Simulation summary

HSE06 gives Na2CrSe2 in Ibam a calculated minimum direct energy gap of 1.99 eV.
HSE06 gives defect chalcopyrite HgAl2Se4 in I-4 a calculated minimum direct energy gap of 2.46 eV.
r²SCAN predicts that Sm2ONBr in P3m1 (remark: 4f levels left out) has a calculated minimum direct energy gap of 2.88 eV.
HSE06 gives Rb6(TeO3)TeF2 in Cm a calculated minimum direct energy gap of 3.19 eV.
HSE06 predicts that LaCuTeSe in P21/m has a calculated minimum direct energy gap of 1.72 eV.
HSE06 predicts that MnS2 in Pnnm has a calculated minimum direct energy gap of 1.14 eV.
HSE06 predicts that Rb2W4O13 in Cmm2 has a calculated minimum direct energy gap of 3.99 eV and a bandgap calculated with spin–orbit coupling (SOC) of 3.46 eV.
HSE06 predicts that BiAuO2 in R-3m has a calculated minimum direct energy gap of 2.93 eV and a bandgap calculated with spin–orbit coupling (SOC) of 1.08 eV.
HSE06 gives orthorhombic HoMnO3 (remark: 4f levels left out) a calculated minimum direct energy gap of 2.85 eV. Measurements on HoMnO3 (P63cm) find an optical gap of 1.35 eV (powder, absorption edge).
HSE06 predicts that hexagonal Na3Sb in P63/mmc has a calculated minimum direct energy gap of 1.04 eV. When it is measured, the band gap is 1.1 eV (hexagonal, Na3As type, n-type).
HSE06 gives CsSrBr3 in Pnma a calculated minimum direct energy gap of 5.80 eV.
r²SCAN predicts that K2TeOF4 in Cmcm has a calculated minimum direct energy gap of 5.52 eV.
HSE06 gives Rb3Sn2Br9 in P3m1 a calculated minimum direct energy gap of 1.31 eV.
HSE06 predicts that Sm2O2Se in P-3m1 (remark: 4f levels left out) has a calculated minimum direct energy gap of 3.53 eV.
HSE06 gives Rb2Ca2SbAs in P4mm a calculated minimum direct energy gap of 2.17 eV.
HSE06 predicts that Na2SO4 in I-4 has a calculated minimum direct energy gap of 7.24 eV.
HSE06 predicts that Bi2Mn2Te5 in P-3m1 has a calculated minimum direct energy gap of 1.43 eV.
r²SCAN gives Mg2ScSbO6 in R3 a calculated minimum direct energy gap of 4.31 eV.
HSE06 predicts that Mg(ClO2)2 in Ccce has a calculated minimum direct energy gap of 4.29 eV.
HSE06 predicts that Cs3AuO in Pm-3m has a calculated minimum direct energy gap of 0.85 eV.
HSE06 gives CuMg2I5 in Cmcm a calculated minimum direct energy gap of 3.62 eV.
HSE06 predicts that KZn4As3 in R-3m has a calculated minimum direct energy gap of 0.68 eV.
HSE06 predicts that PbNi(CN)4 in P2/c has a calculated minimum direct energy gap of 3.68 eV.
HSE06 predicts that BaPdF4 in I4/mcm has a calculated minimum direct energy gap of 3.79 eV.
HSE06 predicts that SI2 in P42nm has a calculated minimum direct energy gap of 1.61 eV.
HSE06 gives LiAuC2 in P-6m2 a calculated minimum direct energy gap of 2.51 eV.
HSE06 gives Ca3SnO in P63/mmc a calculated minimum direct energy gap of 0.80 eV, a mass per unit volume of 3.70 g/cm³ and an energy above the lowest-energy combination of other phases of 9 meV atom⁻¹.
r²SCAN+rVV10 predicts that GaSe in P-3m1 has a calculated minimum direct energy gap of 1.22 eV. Experimentally, GaSe (ε, P-6m2) has a smallest direct gap of 2.03 eV (single crystal, 300 K, from excitonic lineshape fit to absorption edge, E perpendicular to c, optical absorption).
HSE06 gives Na2Al2Sb2O7 in P-3m1 a calculated minimum direct energy gap of 4.73 eV, a mass per unit volume of 3.64 g/cm³ and an energy above the lowest-energy combination of other phases of 26 meV atom⁻¹.
HSE06 predicts that TaNbSe2Cl2 in Pmn21 has a calculated minimum direct energy gap of 1.36 eV.
HSE06 predicts that KGeClF2 in P21/m has a calculated minimum direct energy gap of 4.54 eV.
HSE06 predicts that LiCeON in P4/nmm has a calculated minimum direct energy gap of 2.84 eV.